Computed values

Compound	Symmetry	Theory	Volume [Å³ per atom]	measured
příbramite (CuSbSe2)	Pnma	optB86b-vdW	23.2	-
Sr6MgHf(BO3)6	R-3	HSE	12.2	-
Ni4Pt4Cu6Sb5	I-4	r²SCAN	15.1	-
Cu2CdSiS4	I-42m	r2SCAN+rVV10	18.9	Cu2CdSiS4 (Pmn21): volume = 19.24 Å³/atom (diffraction)
Ca3Mg2Ge2WO12	I4_1/acd	r²SCAN	12.1	-
Ba2SrLa2Cu2Ti3O15	Pma2	r2SCAN+U	12.3	-
NiAs-type PtBi	P63/mmc	r²SCAN	23.0	volume = 22.13 Å³/atom (diffraction)
Cu2ZnSnTe3Se	Cm	r2SCAN+rVV10	26.8	-
NaSbSe2	P21/c	r2SCAN+rVV10	26.2	-
Fe3Co7	R-3m	r²SCAN	11.2	-
NaCrTiO4	P2_1/c	r²SCAN	10.2	-
LiGdHg6Cd4Te4Se8	P1	r2SCAN+rVV10	30.7	-